DFT results

formula, symmetry, case, functional, remark, result, experimental value
Cs2PbSnBr2Cl4, I4/mmm, -, DFT (PBEsol), -, conduction-band effective mass 0.14 m0, -
NaBiS2 (11-20) surface, R-3m, 8.1 Å film, revPBE, -, electron affinity 2.79 eV, -
K2RbCl3 (110) surface, I4/mmm, 9.5 Å film, HSE06@PBE, -, "theoretical direct gap Eg,dir 6.146 eV", -
CaNiZnP2, I-4m2, "V_P (q = 0), 25-atom cell, from the pure elements", DFT (PBE), doubtful: it includes the strain energy of another functional's geometry, defect formation energy -0.19 eV, -
CaZrO3, P3m1, "Hf_Zr, under +2% of biaxial strain in the (0001) plane (on the ordered crystal's own axes), 1 in 6", DFT (PBE), doubtful: it includes the strain energy of another functional's geometry, substitution energy E_sub -0.09 eV, -
Ta2CP, P4/mmm, -, PET-OMat-S (machine-learned potential), -, V/N 13.9 Å³/atom, -
NbAs2, C2/m, -, DFT (PBEsol), -, a-axis lattice constant 9.338 angstrom; b lattice parameter 3.363 angstrom; lattice parameter c 7.772 angstrom; crystallographic density Dx 7.583 g/cm^3; average nearest-neighbour interatomic distance 2.598 angstrom; lattice parameter β (conventional cell) 119.4 °, "a = 9.402, b = 3.395, c = 7.821 Å (powder X-ray diffraction, on the paper's own axes), density 7.41 g/cm³ (monoclinic)"
HfSn3Ge2Si2O16, C2, -, DFT (PBEsol), doubtful, directionally averaged hole effective mass (harmonic mean) 7.075 m0, -
Ta2NbC3 (001) surface, Immm, 4.7 Å film, DFT (PBEsol), -, surface energy γ 3.84 J m-2, -
MgZnSSe, P3m1, "V_Mg (q = 0) (next to 1 S and 3 Se), 48-atom cell", DFT (PBE), -, average outward displacement of the defect's nearest neighbors -0.164 angstrom; largest displacement magnitude among host-lattice atoms 0.221 angstrom, -
HfSn4S10, C2/m, "sheet, 1 layer", r2SCAN+rVV10, "doubtful: the k-mesh, or the interpolation on it, may be too coarse", ionisation energy 7.03 eV, -
thortveitite-type In2Ge2O7 (110) surface, -, 5.3 Å film, optB86b-vdW, -, electron affinity 6.07 eV, -
collapsed tetragonal CaFe2As2 (101) surface, -, 11.0 Å film, DFT (PBE), doubtful, vacuum work function 4.57 eV, "CaFe2As2 (122-type iron arsenide, I4/mmm): work function 2.7 eV ((001) face, photoemission spectroscopy)"
ordered PbSi1.5Ge2.5, Cm, -, DFT (PBE), -, enthalpy of formation 0.18 eV per atom, -
sphalerite (ZnS), -, "(110)-oriented surface, 9.5 Å film", Stillinger-Weber (force field), -, surface energy γ 1.19 J m-2, -
Fe9CoPt2, P2/m, "Pt_Fe (q = 0) (site 3 of 6), 24-atom cell", r2SCAN meta-GGA, -, largest displacement magnitude among host-lattice atoms 0.075 angstrom, -
HfTiSi8C10, Cm, -, revPBE, -, directionally averaged hole effective mass (harmonic mean) 0.801 m0, -
open-framework Si (Si24), -, "(001)-oriented surface, 12.7 Å film, hydrogen-capped", DFT (PBE), doubtful: it includes the strain energy of another functional's geometry, surface energy γ relative to the bulk crystal and gas-phase H2 0.071 J m-2, -
Fe (001) surface, Fm-3m, 18.7 Å film, DFT (PBEsol), doubtful, electronic DOS in a window of about ±0.2 eV centered on the Fermi energy 1.844 states/eV per atom, -
InAlGa2O6, R3, -, DFT (PBE), -, V/N 10.5 Å³/atom, -
InGaAlN3, Cm, -, PET-OMat-S (machine-learned potential), -, enthalpy of formation -0.61 eV per atom, -
In4GaP4As, Cm, "(010) surface, 6.2 Å film", SCAN, -, ionisation energy 5.39 eV, -
hexagonal Gd2O3, -, -, DFT (PBEsol), -, a-axis lattice constant 3.705 angstrom; lattice parameter c 5.835 angstrom; crystallographic density Dx 8.676 g/cm^3; average nearest-neighbour interatomic distance 2.299 angstrom; average distance between Gd and its 7 nearest neighbours 2.393 angstrom, Gd2O3 (phase not stated): density 7.41 g/cm³ (theoretical (fully dense))
cotunnite (PbCl2), -, "(100)-oriented surface, 15.1 Å film", LAK, doubtful: it includes the strain energy of another functional's geometry, surface energy γ 0.54 J m-2, -